According to LDA, BeCl2 in No. 225 has a volume of 16.9 Å³/atom. Measurements on BeCl2 (Ibam) find a volume of 22.58 Å³/atom (diffraction).
According to GGA-PBE, CoAg in No. 187 (-2.4% uniaxial strain along [1-100]) has a density of states within about 0.2 eV of the Fermi level of 1.037 states/eV per atom, a mean Fermi velocity of 3.231 10⁵ m/s, a spin polarisation near the Fermi level of -71.84 % and a largest spin moment on one atom of 1.810 μB.
According to GGA-PBEsol, CoPdSi2 in No. 123 has a density of states within about 0.2 eV of the Fermi level of 0.654 states/eV per atom and a mean Fermi velocity of 4.249 10⁵ m/s.
At the PBE+U level, CsCrW2O8 in Pccm shows a net magnetic moment of 0.25 μB/atom.
According to LDA, Li3Cd in No. 225 (on the lattice of Li3Pt) (remark: without LO-TO splitting) has a highest zone-center phonon frequency of 498 cm-1.
At the PET-MAD-S 1.6 (machine-learned potential) level, Cs2TiGe3O9 in No. 176 (-0.75% biaxial strain in the (0001) plane) shows an energy relative to the unstrained cell of 0.662 meV/atom and a mean in-plane stress, positive in tension of -0.941 GPa.
At the SevenNet-l3i5 (machine-learned potential) level, Ta2NbCN2 in No. 8 shows a formation energy of -0.80 eV/atom.
According to PW91, CaCN2 in R-3m (+1.5% shear strain between [0001] and [1-100]) has a hole mass (harmonic mean over directions) of 0.889 m_e.